Computed values

r²SCAN predicts that Nb5Sr2O9 (P4/mmm) has an average volume per atom of 13 Å^3/atom. Experiment gives it a volume of 12.91 Å³/atom (293 K, diffraction).

r²SCAN predicts that GaNi3CoGe3 (R3) has a crystallographic density Dx of 8.79 g cm⁻³, a formation energy ΔEcp relative to the most competing phases of 92 meV atom⁻¹, a cohesive energy of 4.31 eV per atom and a density of states at the Fermi level of 0.45 per eV per atom.

r²SCAN gives half-Heusler IrHfAs an incompressibility of 178 GPa.

r²SCAN predicts that Ir9HgGa8 (P4/nmm) has a crystallographic density Dx of 16.02 g cm⁻³, a formation energy ΔEcp relative to the most competing phases of 42 meV atom⁻¹, a cohesive energy of 5.18 eV per atom and a density of states at the Fermi level of 0.24 per eV per atom.

r2SCAN+rVV10 gives Pb18Ti5TeO36 (Cm) a crystallographic density Dx of 8.21 g cm⁻³ and a cohesive energy of 4.74 eV per atom.

SCAN gives Ta2K4Se9 (Pc) a formation enthalpy of -1.0 eV per atom.

r²SCAN predicts that In2Hf3N2 (R-3m) has a formation enthalpy of -1.1 eV per atom.

HSE06 gives ZrO2 (P21/m) a theoretical minimum vertical gap between the valence and conduction bands of 5.71 eV. Experimentally, ZrO2 (monoclinic, P21/c) has a smallest direct gap of 5.3 eV (electron energy loss spectroscopy).

BEEF-vdW gives HgPd9Ba2 (P-6m2) an average volume per atom of 21 Å^3/atom.

PBEsol gives Rh2Y2Li (P4/mbm) a formation enthalpy of -0.5 eV per atom.

r²SCAN predicts that ScBiLaKO6 (Pc) has a modulus of rigidity (G) of 70 GPa and an elastic modulus of 180 GPa.

PBEsol gives CoZn (Pmma) a modulus of rigidity (G) of 63 GPa and an elastic modulus of 167 GPa.

r2SCAN+rVV10 predicts that the (0001) surface of Y3O3(OH)Se (R-3m) has an electron affinity χ from a semilocal functional of -0.10 eV and an ionisation potential from a semi-local functional of 2.33 eV.

r2SCAN+U predicts that Ti2O3 (Cc) has a crystallographic density Dx of 4.22 g cm⁻³ and a formation energy ΔEcp relative to the most competing phases of 65 meV atom⁻¹. In the lab, Ti2O3 (trigonal, R-3c) shows a density of 4.6 g/cm³.

r2SCAN+U predicts that TaUO5 (Pbcm) has a modulus of rigidity (G) of 77 GPa and an elastic modulus of 202 GPa.

r2SCANh gives Ti12Zr4Pb16O47Se (I4mm) an average volume per atom of 14 Å^3/atom.